Calculated properties

Q: What does PET-MAD-S 1.6 (machine-learned potential) give for orthorhombic Ga2S3 (space group No. 44) (-0.5% (001) biaxial strain)?
A: The average volume per atom is 21.8 Å³/atom.
Experimentally, unstrained Ga2S3 (Cc) has a volume of 21.34 Å³/atom (294 K, diffraction).

Task: estimate the DFT (r2SCAN) result for tetragonal RbKCa2Sb2 (space group No. 99).
Answer: average volume per atom 40.2 Å³/atom

Task: estimate the rev-vdW-DF2 result for CdCoS2 (space group P-4m2) (remark: not the ground state; doubtful: it relaxed to a cell whose proportions differ from the given one's by over 8%).
Answer: average volume per atom 20.3 Å³/atom

Task: estimate the DFT (r2SCAN) result for rhombohedral PdAuO2 (space group No. 166).
Answer: average volume per atom 14.4 Å³/atom

Q: What does PET-MAD-S 1.6 (machine-learned potential) give for cubic ScIrCu6 (space group No. 225)?
A: The average volume per atom is 12.8 Å³/atom.

Q: What does HSE12 give for tetragonal Sc2PN (space group No. 123) (under 1.5 GPa pressure)?
A: The average volume per atom is 15.0 Å³/atom.

Q: What does MS1 give for tetragonal BaMg4Ge3 (space group No. 123)?
A: The average volume per atom is 23.5 Å³/atom.

Task: estimate the BEEF-vdW result for trigonal BaCaHg2Al2 (space group No. 164).
Answer: average volume per atom 28.0 Å³/atom

Task: estimate the PBEsol+D3 result for HgGeF6 (space group R-3).
Answer: average volume per atom 12.8 Å³/atom

Q: What does hybrid DFT (HSE06) give for Al7P2As3Sb2 (space group R3m) (-1.5% biaxial strain in the (10-10) plane)?
A: The average volume per atom is 23.4 Å³/atom.

Task: estimate the DFT (PBEsol) result for tetragonal BaMnAs (space group No. 129).
Answer: average volume per atom 25.9 Å³/atom

Task: estimate the GFN1-xTB (tight binding) result for tetragonal B2AsN (space group No. 115) (under 8 GPa pressure).
Answer: average volume per atom 9.2 Å³/atom

Task: estimate the MACE-MPA-0 (machine-learned potential) result for CrPbS2 (space group R-3m).
Answer: average volume per atom 22.7 Å³/atom

Task: estimate the r²SCAN0 result for Sc2InAl2N5 (space group R3m).
Answer: average volume per atom 10.2 Å³/atom

Q: What does rMS-RPBEl give for monoclinic WP2 (-3% (100) biaxial strain)?
A: The average volume per atom is 14.0 Å³/atom.
In the lab, unstrained WP2 (C2/m) shows a volume of 14.60 Å³/atom (diffraction).

Q: What does DFT (PBEsol) give for WIr (space group P4/nmm)?
A: The average volume per atom is 14.9 Å³/atom.
Measurements on WIr (Pmma) find a volume of 14.78 Å³/atom (diffraction).